formula & space group & system & theory & result & expt. \\
\hline
Ag$_{2}$Sb & P4/nmm, No. 129 & - & PET-OMat-S (machine-learned potential) & volume 21.5 Å³/atom & - \\
BiSBr & - & sheet & DFT (r2SCAN) & electron affinity 5.00 eV & - \\
cubic aluminum antimonide & - & - & MACE-MPA-0 (machine-learned potential) & volume 29.9 Å³/atom & volume = 28.86 Å³/atom (diffraction) \\
MgZnF$_{4}$ & I4$_{1}$/amd, No. 141 & at the lattice parameters of CdZnF$_{4}$ & HSE06@PBE & computed smallest direct gap 5.764 eV & - \\